We ran DFT (PBEsol) on Re2Si (space group I4/mmm) and found that its C13 is 268.9 GPa, its C33 is 463.6 GPa, its C44 is 160.9 GPa, its ν_VRH is 0.298, its polycrystalline longitudinal elastic wave velocity vl is 5.790 km/s and its transverse elastic wave velocity in the polycrystal is 3.104 km/s.
When ZrHf₂SiO₈ (space group Amm2) is calculated with DFT (PBEsol), the atomic volume is 11 A^3/atom.
When InBi (space group Immm) is calculated with DFT (PBEsol), the atomic volume is 29 A^3/atom. As measured, InBi (P4/nmm) has a volume of 29.88 Å³/atom (diffraction).
We ran DFT (r2SCAN) on FeZrSr₂O₆ (space group Fm3̄m) and found that its density of states within about 0.2 eV of the Fermi energy is 0.379 states/eV per atom, its spin polarization around the Fermi energy is -99.99 % and its largest single-site spin moment (m_max) is 1.767 μ_B.
We ran DFT (PBEsol) on NbTaO₅ (space group P2₁/m) and found that its atomic volume is 14 A^3/atom.
We ran DFT (PBE) on Ni3Au (space group Fm-3m) and found that its atomic volume is 13 A^3/atom.
We ran DFT (LDA) on SnZnTi₄N₂ (space group P6̄m2) (+1% biaxial strain in the (0001) plane, other dimensions held) and found that its mean distance to the closest neighbouring atom is 2.257 Å, its minimum distance from N to its nearest neighbors is 2.058 Å and its maximum distance from N to its first-shell neighbors is 2.083 Å.
We ran MACE-MPA-0 (machine-learned potential) on SiO2 (space group P6222) (-1.5% biaxial strain in the (10-10) plane) and found that its strain energy per atom is 4.242 meV atom⁻¹ and its half-trace of the in-plane stress tensor (compression negative) is -3.241 GPa.
We ran DFT (PBEsol) on Cu₂CeSiGe (space group I4mm) (+1.6% biaxial strain in the (100) plane) and found that its largest single-site spin moment (m_max) is 0.358 μ_B and its half-trace of the in-plane stress tensor (compression negative) is 3.585 GPa.
When Mg₂SiO₄ (space group P3̄m1) (+2% uniaxial strain along [0001], other dimensions held) is calculated with rigid-ion Morse (force field), the frequency of the lowest Γ-point optical mode (negative values denote imaginary frequencies) is 100.1 cm⁻¹.
When CuSbSe₂O₈ (space group Pm) is calculated with DFT (PBEsol), the ΔHf is -0.7 eV/atom.
We ran vdW-DF-cx on SnAl₂CaO₆ (space group R32) (at 10 GPa) and found that its effective mass of electrons is 0.33 m_0.